WSTe (space group No. 160) by DFT-LDA → lowest zone-center optical phonon frequency (negative if imaginary) 151.8 1/cm
Y2CoTiO6 (space group No. 225) by PET-OMat-S (machine-learned potential) → lowest zone-center optical phonon frequency (negative if imaginary) -316.6 1/cm
Cs2O6IBr (space group No. 8), under biaxial strain of -2% in the (001) plane by DFT (PBEsol) → lowest zone-center optical phonon frequency (negative if imaginary) 52.70 1/cm, average ε_∞ 3.440, polarization-averaged long-wavelength refractive index 1.855
ZnSnO2 (space group No. 99) by vdW-DF-cx → lowest zone-center optical phonon frequency (negative if imaginary) 151.6 1/cm
Sr2BiTaO6 (space group No. 38) by SevenNet-0 (machine-learned potential) → lowest zone-center optical phonon frequency (negative if imaginary) -77.62 1/cm
HInO2 (space group No. 31), under biaxial strain of -1.2% in the (001) plane by DFT (PBE) → lowest zone-center optical phonon frequency (negative if imaginary) 99.70 1/cm, average ε_∞ 4.254, polarization-averaged long-wavelength refractive index 2.062
ordered Sn0.375Si0.625 (space group No. 6) by PET-OMat-S (machine-learned potential) → lowest zone-center optical phonon frequency (negative if imaginary) 12.29 1/cm
ordered Sn0.5Si0.5O2 (space group No. 65) by DFT (PBE) → lowest zone-center optical phonon frequency (negative if imaginary) 142.1 1/cm
wurtzite GaAs (space group P63mc), +2.4% biaxial strain in the (0001) plane, other dimensions held by DFT-LDA → lowest zone-center optical phonon frequency (negative if imaginary) 57.89 1/cm
TaSi2 (space group I4/mmm) by PET-OMAD-S (machine-learned potential) → lowest zone-center optical phonon frequency (negative if imaginary) 263.2 1/cm
rutile SnO2, under biaxial strain of +0.8% in the (001) plane by MACE-MPA-0 (machine-learned potential) → lowest zone-center optical phonon frequency (negative if imaginary) 119.3 1/cm
Ca2PCl (space group P3m1) by DFT (PBEsol) → lowest zone-center optical phonon frequency (negative if imaginary) 95.81 1/cm, average ε_∞ 4.908, polarization-averaged long-wavelength refractive index 2.215, extraordinary minus ordinary refractive index -0.277
romarchite (SnO) by optB88-vdW → lowest zone-center optical phonon frequency (negative if imaginary) 100.5 1/cm
VAl2 (space group No. 191) by DFT (PBE) → lowest zone-center optical phonon frequency (negative if imaginary) 27.90 1/cm
CrMoO6 (space group No. 123) by CHGNet 0.3.0 (machine-learned potential) → lowest zone-center optical phonon frequency (negative if imaginary) -256.8 1/cm
Pd3Pt3Si2 (space group Pmmm) by SevenNet-l3i5 (machine-learned potential) → lowest zone-center optical phonon frequency (negative if imaginary) -118.3 1/cm
Cs2AgInCl6 double perovskite (space group No. 225) by DFT (PBE) → lowest zone-center optical phonon frequency (negative if imaginary) 32.65 1/cm, extraordinary minus ordinary refractive index 0.000
ThSbS (space group P4/nmm) by DFT (r2SCAN) → lowest zone-center optical phonon frequency (negative if imaginary) 60.34 1/cm
ordered In0.5Ga0.5P (space group No. 156), under biaxial strain of -4.5% in the (0001) plane by MACE-MPA-0+D3(BJ) (machine-learned potential) → lowest zone-center optical phonon frequency (negative if imaginary) 38.90 1/cm
AlN (space group P63/mmc), +0.75% uniaxial strain along [11-20] by PET-MAD-S 1.6 (machine-learned potential) → lowest zone-center optical phonon frequency (negative if imaginary) 188.0 1/cm
AgGa2 (space group No. 123) by PET-OMat-S (machine-learned potential) → lowest zone-center optical phonon frequency (negative if imaginary) 40.09 1/cm
γ-TiCu, external pressure of 3 GPa by DFT (PBE) → lowest zone-center optical phonon frequency (negative if imaginary) 179.3 1/cm
FeTeSe (space group No. 31), +1.5% [010] uniaxial strain, lateral dimensions fixed by PET-OMat-S (machine-learned potential) → lowest zone-center optical phonon frequency (negative if imaginary) 113.8 1/cm
HfNb2CN2 (space group No. 164) by MACE-MPA-0 (machine-learned potential) → lowest zone-center optical phonon frequency (negative if imaginary) 76.75 1/cm
InScO3 (space group No. 12) by DFT (PBEsol) → lowest zone-center optical phonon frequency (negative if imaginary) 55.42 1/cm, average ε_∞ 4.620, polarization-averaged long-wavelength refractive index 2.149
ordered Zr0.5Ti0.5O2 (space group No. 119) by DFT (PBE) → lowest zone-center optical phonon frequency (negative if imaginary) -172.4 1/cm
MoReS4, sheet by DFT (r2SCAN) → lowest zone-center optical phonon frequency (negative if imaginary) 116.1 1/cm
In3P2As (space group P63mc) by GFN1-xTB (tight binding) → lowest zone-center optical phonon frequency (negative if imaginary) 23.19 1/cm
α-cristobalite SiO2, shear strain of +2.25% between the [001] and [100] directions by DFT-LDA → lowest zone-center optical phonon frequency (negative if imaginary) 45.83 1/cm, average ε_∞ 2.316, polarization-averaged long-wavelength refractive index 1.522 [expt.: unstrained SiO2 (P41212): electronic permittivity 2.21 (in the basal plane); unstrained SiO2 (low-cristobalite, P41212): refractive index 1.487 (at 589 nm, 298 K, synthetic, mean index, white light, immersion)]
löllingite-type RuAs2, +1.5% [010] uniaxial strain, lateral dimensions fixed by SevenNet-0 (machine-learned potential) → lowest zone-center optical phonon frequency (negative if imaginary) 66.91 1/cm
ordered Mg0.5Cd0.5Te (space group No. 160) by DFT (PBEsol) → lowest zone-center optical phonon frequency (negative if imaginary) 33.68 1/cm
ordered Sn0.25Si0.25Ge0.5 (space group No. 115), uniaxially strained by -2% along [100] by GFN1-xTB (tight binding) → lowest zone-center optical phonon frequency (negative if imaginary) 46.56 1/cm